We ran PBEsol on CaHfSiO5 (C2/c) and found that its computed smallest direct gap is 4.953 eV. When cyclododecasulfur (S) is calculated with r²SCAN+D3(BJ), the computed smallest direct gap is 2.558 eV. We ran HSE06 on Co5V4Sb5 (I-4) and found that its computed smallest direct gap is 1.731 eV. When CaSrRb2AsP (Pm) (-1.5% uniaxial deformation along [100]) is calculated with HSE06, the computed smallest direct gap is 2.028 eV, the hole mass (harmonic mean over directions) is 1.046 m_e, the energy relative to the unstrained cell is 0.711 meV/atom and the uniaxial stress, positive in tension is -0.399 GPa. When WCl6 (R-3) (at 3 gigapascals) is calculated with DD-RSH-CAM, the computed smallest direct gap is 2.894 eV. We ran HSE06+D3(BJ) on Sn3HfSe8 (P-3m1) and found that its computed smallest direct gap is 0.962 eV. When SnPtSe3 (C2/m) is calculated with v2-sregTM, the computed smallest direct gap is 1.007 eV. We ran ωB97X on Ba2SeH2 (I4/mmm) (-1.6% uniaxial strain along [100]) and found that its computed smallest direct gap is 7.562 eV. We ran HSE06 on CaB2Te4 (I4/m) and found that its computed smallest direct gap is 1.693 eV and its hole mass (harmonic mean over directions) is 0.527 m_e. We ran PBEsol on BiNbO4 (Cmc21) and found that its computed smallest direct gap is 2.752 eV. Experimentally, BiNbO4 (P-1) has a band gap of 3.36 eV (powder, diffuse reflectance). When orthorhombic SnSe (Pnma) ([100], [001] shear strain component = +6.75%) is calculated with rev-vdW-DF2, the computed smallest direct gap is 0.664 eV. In the lab, unstrained SnSe (orthorhombic (GeS-type, Pnma)) shows a smallest direct gap of 1.07 eV (single crystal, 20 K, photoreflectance). When C3H9ISn (P21/m) (at 1.5 gigapascals) is calculated with DD-r²SCANH, the computed smallest direct gap is 6.194 eV. When ZnCd5Se4Te2 (P3m1) is calculated with TPSSh, the computed smallest direct gap is 0.763 eV. We ran TASK on MoSiGe (P3212) (+0.75% biaxial strain in the (11-20) plane) (remark: doubtful: the gap is so narrow that the bands may be crossed or inverted) and found that its computed smallest direct gap is 0.563 eV. We ran r²SCANh on ZrIn3Bi3Te8 (R-3m) and found that its computed smallest direct gap is 0.779 eV. We ran PBEsol on a two-dimensional (2D) nanosheet of ordered W0.5Mo0.5O3 (-1% in-plane biaxial strain) and found that its computed smallest direct gap is 1.965 eV. When C10F8N2 (P21/c) is calculated with HSE06+D3(BJ), the computed smallest direct gap is 4.002 eV. We ran r2SCAN on Ag2LiPSe4 (I-4) and found that its computed smallest direct gap is 1.521 eV. When MoW2Se6 (P-6m2) (at 2 gigapascals) is calculated with HSE06+D3, the computed smallest direct gap is 1.845 eV and the hole mass (harmonic mean over directions) is 0.799 m_e. We ran PBE0 on In4NaI5 (R-3m) and found that its computed smallest direct gap is 2.681 eV. We ran PBE0 on Ba2ScTaO6 (Pmm2) and found that its computed smallest direct gap is 3.392 eV. Measurements on Ba2ScTaO6 (Fm-3m) find a band gap of 4.66 eV (powder, diffuse reflectance). We ran GW (G0W0 from PBE) on rutile MgF2 (P42/mnm) ((001) in-plane biaxial strain of -2%) and found that its computed smallest direct gap is 11.67 eV. As measured, unstrained MgF2 (P42/mnm) has a band gap of 12.0 eV. When Ruddlesden–Popper K3Cd2F7 (I4/mmm) is calculated with HSE06, the computed smallest direct gap is 6.506 eV and the median energy of the optical transitions is 16.20 eV. When Au2Se (Pn-3m) is calculated with TM, the computed smallest direct gap is 1.959 eV. We ran GW (G0W0 from r²SCAN) on ordered In0.75Ga0.25Se (R3m) ((0001) in-plane biaxial strain of +2%) and found that its computed smallest direct gap is 0.959 eV. We ran rev-vdW-DF2 on tetragonal InTlTe2 (I4/mcm) and found that its computed smallest direct gap is 0.731 eV. We ran r²SCAN+rVV10 on r-BN ([1-100], [11-20] shear strain component = +1.5%) and found that its computed smallest direct gap is 5.322 eV. As measured, BN (hexagonal layered, P63/mmc) has a smallest direct gap of 6.36 eV (film, 300 K, photocurrent excitation spectroscopy). When ordered Mg0.375Hg0.625S (R3m) is calculated with HSE06, the computed smallest direct gap is 1.260 eV. When ScSeCl7 (P1) (keeping the AlSeCl7 lattice) is calculated with r²SCAN+D3(BJ), the computed smallest direct gap is 3.287 eV. We ran HSE06+D3(BJ) on C2H7ClN4O5 (P21/c) (at 2 GPa) and found that its computed smallest direct gap is 6.658 eV. We ran WC on RbCuC2 (P42/mmc) and found that its computed smallest direct gap is 1.974 eV. We ran PBE0 on Al3Ga3P4N2 (P3m1) ((11-20) in-plane biaxial strain of -1.2%) and found that its computed smallest direct gap is 1.383 eV, its energy relative to the unstrained cell is 3.840 meV/atom and its mean in-plane stress, positive in tension is -2.920 GPa.